Task: estimate the r²SCAN result for HfSiO$_{4}$ (hafnium orthosilicate) (F$\bar{4}$3m).
Answer: atomic volume 23 Å³ per atom
When HfSiO4 (I41/amd) is measured, the volume is 10.73 Å³/atom (diffraction).